Calculated properties

Ga12Hf (Fm-3m) by SCAN+rVV10 -> calculated bandgap energy 0.00 eV
Zr5Se8Te2 (P3m1), -3% biaxial strain in the (0001) plane, other dimensions held by optB88-vdW -> calculated bandgap energy 0.00 eV
Pt2Sn2TaSe10 (P-3m1), uniaxial strain ε = +0.8% along [1-100] by HSE06+D3(BJ) -> calculated bandgap energy 0.00 eV
Mg2NCl (P-6m2) by HSE06 -> calculated bandgap energy 0.00 eV
Hf3Te2 (I4/mmm), +2.25% uniaxial strain along [100], other dimensions held by HSE06+D3(BJ) -> calculated bandgap energy 0.00 eV
Cr4AlGa (P4/nmm) by PBEsol+DMFT -> calculated bandgap energy 0.00 eV
Sc3Ni4Zn2 (C2/m) by r2SCAN -> calculated bandgap energy 0.00 eV
ordered MgHf0.5Zr0.5RhGa (P-4m2), P-4m2-ordered, unlike-pair fraction 67% by BEEF-vdW -> calculated bandgap energy 0.00 eV
AlAu3SbP (P2_1/m) by TM -> calculated bandgap energy 0.00 eV
Bi2NiMn6 (P-62m) by HSE06 (remark: not the ground state; doubtful: it relaxed to a cell whose proportions differ from the given one's by over 8%) -> calculated bandgap energy 0.00 eV
C2F6Se (P21/m), at 3 GPa by GW (G0W0 from r2SCAN) -> calculated bandgap energy 6.23 eV
Ni2Rh4Ti2B (I4/mmm) by BEEF-vdW -> calculated bandgap energy 0.00 eV
ordered TiI2.5Br0.5 (Amm2), (001) plane strained biaxially by +1% by HSE06+D3 -> calculated bandgap energy 1.55 eV
Pd9MnTa2 (I4/mmm), uniaxial strain ε = +2.4% along [100] by PBEsol (remark: not the ground state) -> calculated bandgap energy 0.00 eV
In6CoLa (P4/mmm) by vdW-DF-cx -> calculated bandgap energy 0.00 eV
wurtz-stannite Cu2MgSiS4, (100) plane strained biaxially by +1.5% by HSE06 -> calculated bandgap energy 3.02 eV [expt.: unstrained Cu2MgSiS4 (Pmn21): band gap = 3.2 eV (powder, UV/Vis/NIR diffuse reflectance)]